Computed values

Ga6 S1 Se5, Cl substituting for Se (site 5 of 5) in a sheet, 1 of 15 replaced / r2SCAN (remark: doubtful) / work function φ 3.73 eV
trigonal C3 Ta2 Zr1 (space group P-3m1), vanadium substituting for Zr, 1 of 4 replaced / PBEsol / DOS near EF (about ±0.4 eV) 0.343 states/eV per atom
MgCdZnO3 (space group Cm), neutral H interstitial, 36-atom cell / PBEsol / maximum displacement of a host atom from its unrelaxed position 0.396 Å
monoclinic Al2 In1 O6 Sc1 (space group Cm) / MACE-MPA-0 (machine-learned potential) / transverse elastic wave velocity in the polycrystal 3.547 km s⁻¹ / θD^el 527.1 K
trigonal Se8 Sn3 Ti1 (space group P-3m1), Bi substituting for Sn (site 2 of 2), 1 of 9 replaced / MACE-MPA-0+D3(BJ) (machine-learned potential) / substitutional energy 0.77 eV
hexagonal Mg2 Sc1 (space group P6_3/mmc), Ag substituting for Mg, 1 of 16 replaced / r2SCAN / substitutional energy -0.05 eV
hexagonal Ca1 Cu1 P1 (space group P6_3/mmc), (11-20) facet, 4.0 Å slab / PBE / calculated min. direct gap 0.981 eV
tetragonal Bi2 Gd1 La1 Pt2 (space group P-4m2) / SevenNet-0+D3(BJ) (machine-learned potential) / highest Gamma-point phonon wavenumber of the calculated cell 145.4 1/cm / mixing energy relative to GdPtBi and LaPtBi in the F-43m structure 3.279 meV per atom
cubic Ni4 Zn1 Zr1 (space group F-43m), neutral Ni-site vacancy, 24-atom cell, chemical potentials of the pure elements / LDA (remark: doubtful: it includes the strain energy of another functional's geometry) / E_f 1.84 eV
monoclinic Mg1 N4 Si2 Zn1 (space group Pc) / MACE-MPA-0 (machine-learned potential) / mixing energy relative to ZnSiN2 and MgSiN2 in the Pna21 structure -9.622 meV per atom
rhombohedral Ni1 Ru1 (space group R-3m), (11-20) facet, 3.9 Å slab / WC / surface energy γ 3.16 J m⁻²
monoclinic Al3 As2 P1 (space group Cc), neutral As-site vacancy (site 1 of 2), 36-atom simulation cell / PBEsol (remark: doubtful: the moment doesn't fit the electron count, so bands are partly filled on this k-mesh) / net magnetic moment of the simulation cell (spin only) 0.549 μ_B / largest single-site spin moment (m_max) 0.035 μ_B
delta-molybdenum mononitride (space group P6_3mc), neutral N self-interstitial, 32-atom simulation cell / PBE / DOS near EF (about ±0.4 eV) 0.429 states/eV per atom
SrAl4 (space group I4/mmm), neutral Sr vacancy, 25-atom cell, Sr-rich / MACE-MPA-0 (machine-learned potential) / E_f 2.83 eV
orthorhombic ZrN (zirconium(III) nitride) (space group Immm) / PBE / lattice constant a 3.249 Å / b 3.251 Å / unit cell dimension c 4.595 Å / D_calc 7.200 g/cm3 / mean nearest-neighbour distance 2.297 Å / mean interatomic distance between nitrogen and its 6 nearest neighbouring atoms 2.298 Å [expt.: ZrN (NaCl type, Fm-3m): density = 7.349 g/cm³ (X-ray density)]
trigonal Al3 As1 In3 P3 Sb2 (space group P31m), (10-10) facet, 6.3 Å slab / LDA / IP 5.29 eV
monoclinic Cu2SnS3 (dicopper tin trisulfide) (space group Cc) / PBEsol / ΔHf -0.37 eV/atom [expt.: formation enthalpy = -263.8 kJ/mol (powder, measured enthalpy of 2CuS + SnS reaction)]
CsKBr2 (space group P-3m1), (11-20) surface, 7.1 Å film / vdW-DF2 / IP 5.34 eV
CsBiF6 (space group R-3) / PBEsol+D3(BJ) / average electron effective mass 1.15 m_0
Bi2SeS2 (space group Pm), sheet, 2 layers / PBEsol+D3(BJ) (remark: doubtful) / EA 5.40 eV
AlB3N3P (space group Cm) / PBE / calculated band gap 0.52 eV
rhombohedral Cd1 Sn1 Te3 (space group R3m), (11-20) facet, 8.7 Å slab / PBE+D3(BJ) / EA 4.03 eV
tetragonal Pb2 S1 Se1 (space group P4/mmm), (110) facet, 9.2 Å slab / revPBE / calculated band gap 0.85 eV [expt.: bulk PbS0.5Se0.5 (alloy, Fm-3m): band gap = 0.33 eV (300 K)]
trigonal CuI (cuprous iodide) (space group P3m1), 2D slab, 2 ML / PBE+D3(BJ)+SOC / IP 4.38 eV [expt.: CuI (F-43m): ionisation energy = 6 eV (photoemission threshold)]